DFT (r2SCAN) gives orthorhombic InN4Sc3 in Cmmm, No. 65 a calculated density of 5.386 g cm⁻³ and a mean nearest-neighbour distance of 2.251 Å.
DFT (PBEsol) predicts that β-Si2Sr in I4_1/amd, No. 141 has a calculated density of 3.604 g cm⁻³, a mean nearest-neighbour distance of 2.601 Å, a unit cell dimension a of 4.391 Å, a c-axis length of 13.74 Å and a ⟨dNN⟩ (Sr site, 12-fold coordination) of 3.264 Å. Experimentally, it has a density of 3.51 g/cm³ (α-ThSi2 type, high-pressure high-temperature synthesised form, X-ray diffraction) and a = 4.438, c = 13.83 Å.
DFT (PBEsol) gives Hf3SnO8 in P-4m2 a calculated density of 9.801 g cm⁻³, a mean nearest-neighbour distance of 2.047 Å, a unit cell dimension a of 3.561 Å, a c-axis length of 10.45 Å and a ⟨dNN⟩ (Sn site, 4-fold coordination) of 2.056 Å.
DFT (r2SCAN) gives HfTaNbC3 in P3m1 a calculated density of 11.68 g cm⁻³, a mean nearest-neighbour distance of 2.249 Å, a unit cell dimension a of 3.202 Å, a c-axis length of 7.819 Å and a ⟨dNN⟩ (Hf site, 6-fold coordination) of 2.289 Å.
DFT (PBEsol) gives AuLi3 in P4/mmm a calculated density of 4.709 g cm⁻³, a mean nearest-neighbour distance of 2.551 Å, a unit cell dimension a of 2.715 Å, a c-axis length of 10.42 Å and a first-shell ⟨d⟩ at the Li site of 2.660 Å.
DFT (PBEsol) predicts that hexagonal CSi in P-6m2, No. 187 has a calculated density of 3.126 g cm⁻³, a mean nearest-neighbour distance of 1.821 Å, a unit cell dimension a of 3.077 Å, a c-axis length of 10.39 Å and a ⟨dNN⟩ (C site, 4-fold coordination) of 1.858 Å. In experiments on CSi (4-layer polytype, P63mc), the density is 3.19 g/cm³ (ceramic, sintered, mixed 4H/6H, powder with 0.22 wt% O).
DFT (PBE) gives orthorhombic AuBi8Sb in C222, No. 21 a calculated density of 10.21 g cm⁻³, a mean nearest-neighbour distance of 3.077 Å, a unit cell dimension a of 6.868 Å, a cell parameter along the b axis of 13.40 Å, a c-axis length of 7.034 Å and a ⟨dNN⟩ (Bi site, 6-fold coordination) of 3.295 Å.
DFT (PBEsol) gives ErRh3C in Pm-3m a calculated density of 11.65 g cm⁻³, a mean nearest-neighbour distance of 2.226 Å, a unit cell dimension a of 4.112 Å and a ⟨dNN⟩ (Er site, 12-fold coordination) of 2.908 Å.